Calculated properties

compound, space group, theory, remark, net magnetization [Bohr magnetons per atom], experiment
O4 Sb1 Yb1, Pnc2, HSE06 hybrid DFT, -, 0.17, -
Rb2K2Au9 intermetallic, R-3m, r2SCAN meta-GGA, -, 0.00, -
Cs2 K1 O6 Os1, Imm2, r2SCAN meta-GGA, -, 0.00, -
F5 Lu2 O1 Rb1, Pm, r2SCAN meta-GGA, -, 0.00, -
LaAuPb intermetallic, P63mc, r2SCAN meta-GGA, -, 0.00, -
MnIrGa intermetallic, P3m1, DFT (PBE), -, 0.00, -
MgPdIn, P4/mbm, r2SCAN+rVV10, -, 0.00, -
Cs1 Mg1 N9, R-3m, r2SCAN meta-GGA, -, 0.00, -
nickel cobalt manganese oxide (NiCo2MnO6), R3, r2SCAN+U, -, 0.00, -
holmium cobalt boride (HoCo3B2), P6/mmm, r2SCAN meta-GGA, 4f moments left out, 0.00, saturation moment per atom = 1.627 μB (magnetization at 4.2 K up to 7 T)
thallium chromium telluride (Tl3CrTe3), P63/m, r2SCAN meta-GGA, -, 0.00, -
Ba2NiTaO6, R-3m, r2SCAN meta-GGA, the magnetic order is undecided, 0.00, -